DFT results

r²SCAN gives SiSn in F-43m a lattice parameter a of 6.015 angstrom, a ρ of 4.481 g/cm3, a mean distance to the closest neighbouring atom of 2.604 angstrom and a Sn–neighbour distance averaged over the 4 closest atoms of 2.604 angstrom.
PBE predicts that Mg4MnO5 in R-3m has a lattice parameter a of 3.034 angstrom and a lattice constant c of 37.31 angstrom.
PBEsol gives H2Mg2SiO5 in Cm a lattice parameter a of 9.885 angstrom, a b lattice parameter of 10.79 angstrom and a lattice constant c of 5.043 angstrom.
PBE gives PtHg4 in Im-3m a lattice parameter a of 6.372 angstrom. When PtHg4 (Im-3m) is measured, a = 6.2 Å (diffraction).
PBEsol predicts that antimony replacing germanium in argutite (germanium dioxide) (1 in every 8 substituted) has a lattice parameter a of 4.505 angstrom, a lattice constant c of 2.958 angstrom and a relative change in volume per atom of 5.490 %.
PBE gives CoPt3Si4 in Pm a lattice parameter a of 5.447 angstrom, a b lattice parameter of 3.547 angstrom and a lattice constant c of 5.964 angstrom.
PBEsol predicts that TaNbO5 in Pm has a lattice parameter a of 3.840 angstrom, a b lattice parameter of 3.857 angstrom and a lattice constant c of 6.788 angstrom.
PBE+D3(BJ) predicts that BiSb3SeTe5 in Cm has a lattice parameter a of 7.381 angstrom, a b lattice parameter of 4.262 angstrom and a lattice constant c of 19.94 angstrom.
r2SCAN+D3(BJ) gives B2NP in Cm a lattice parameter a of 5.739 angstrom, a b lattice parameter of 2.758 angstrom, a lattice constant c of 4.951 angstrom, a ρ of 2.882 g/cm3, a mean distance to the closest neighbouring atom of 1.612 angstrom and a P–neighbour distance averaged over the 4 closest atoms of 1.917 angstrom.
PBE gives magnesium replacing iron in LiNbO3-type TiFeO3 (1 in every 8 substituted) a lattice parameter a of 5.110 angstrom, a lattice constant c of 13.85 angstrom, an average distance from the impurity site to the 6 nearest atoms of 2.098 angstrom and a relative change in volume per atom of 0.201 %.
PBEsol gives lead replacing gallium in In3GaN4 in P3m1 (1 in every 4 substituted) a lattice parameter a of 3.490 angstrom, a lattice constant c of 11.30 angstrom, an average distance from the impurity site to the 4 nearest atoms of 2.267 angstrom and a relative change in volume per atom of 3.014 %.
rev-vdW-DF2 gives PbZrSe3 in Cm a lattice parameter a of 6.696 angstrom, a b lattice parameter of 3.868 angstrom, a lattice constant c of 10.72 angstrom, a ρ of 6.546 g/cm3, a mean distance to the closest neighbouring atom of 2.742 angstrom and a Se–neighbour distance averaged over the 3 closest atoms of 2.743 angstrom.
PBE predicts that Be8Cu2MgCd in P-4m2 has a lattice parameter a of 4.443 angstrom and a lattice constant c of 6.301 angstrom.
PBE predicts that Ni2GeSi in P21/m has a lattice parameter a of 5.292 angstrom, a b lattice parameter of 3.406 angstrom, a lattice constant c of 5.769 angstrom, a ρ of 6.966 g/cm3, a mean distance to the closest neighbouring atom of 2.317 angstrom and a lattice angle β of the conventional cell of 90.03 deg.
rev-vdW-DF2 predicts that P substituting for S (next to 3 Mo) in MoCrS2Se2 in P3m1 (25% P) has a lattice parameter a of 3.195 angstrom, a lattice constant c of 12.23 angstrom, an average distance from the impurity site to the 3 nearest atoms of 2.405 angstrom and a relative change in volume per atom of -2.575 %.
PBE+D3(BJ) gives NbMoS4 in Pmma a lattice parameter a of 11.86 angstrom, a b lattice parameter of 3.230 angstrom and a lattice constant c of 5.603 angstrom.
PBEsol predicts that MgSc in R-3m has a lattice parameter a of 3.223 angstrom and a lattice constant c of 15.52 angstrom.
PBEsol gives indium replacing zirconium in cubic manganese hexafluorozirconate (1 in every 4 substituted) a lattice parameter a of 8.145 angstrom, an average distance from the impurity site to the 6 nearest atoms of 2.106 angstrom and a relative change in volume per atom of -2.407 %.
PBEsol predicts that Ca2SnPCl3 in P4/mmm has a lattice parameter a of 5.737 angstrom and a lattice constant c of 5.550 angstrom.
PBEsol gives MoP (molybdenum phosphide) in P3m1 (+1.2% biaxial strain in the (0001) plane) a lattice parameter a of 3.248 angstrom and a lattice constant c of 3.150 angstrom.
r²SCAN gives antimony replacing tin in Nb2CSn MAX phase in P6_3/mmc (x_Sb = 25%) a lattice parameter a of 3.291 angstrom, a lattice constant c of 13.58 angstrom, an average distance from the impurity site to the 12 nearest atoms of 3.097 angstrom and a relative change in volume per atom of 0.205 %.
r²SCAN gives Ba substituting for Rb in Rb2SnF6 in P-3m1 (1 in 6) (remark: doubtful) a lattice parameter a of 6.057 angstrom, a lattice constant c of 4.701 angstrom, an average distance from the impurity site to the 12 nearest atoms of 2.894 angstrom and a relative change in volume per atom of -0.938 %.
r²SCAN gives zirconium replacing scandium in MgScSe2I in I-4m2 (1 in every 5 substituted) a lattice parameter a of 4.327 angstrom, a lattice constant c of 15.94 angstrom, an average distance from the impurity site to the 4 nearest atoms of 2.605 angstrom and a relative change in volume per atom of 0.586 %.
PBE predicts that nitrogen replacing oxygen (site 3 of 3) in Ta2O5 (tantalum pentoxide) in Pmmn (x_N = 5%) has a lattice parameter a of 3.864 angstrom, a b lattice parameter of 13.21 angstrom, a lattice constant c of 3.903 angstrom, an average distance from the impurity site to the 2 nearest atoms of 1.948 angstrom and a relative change in volume per atom of 0.460 %.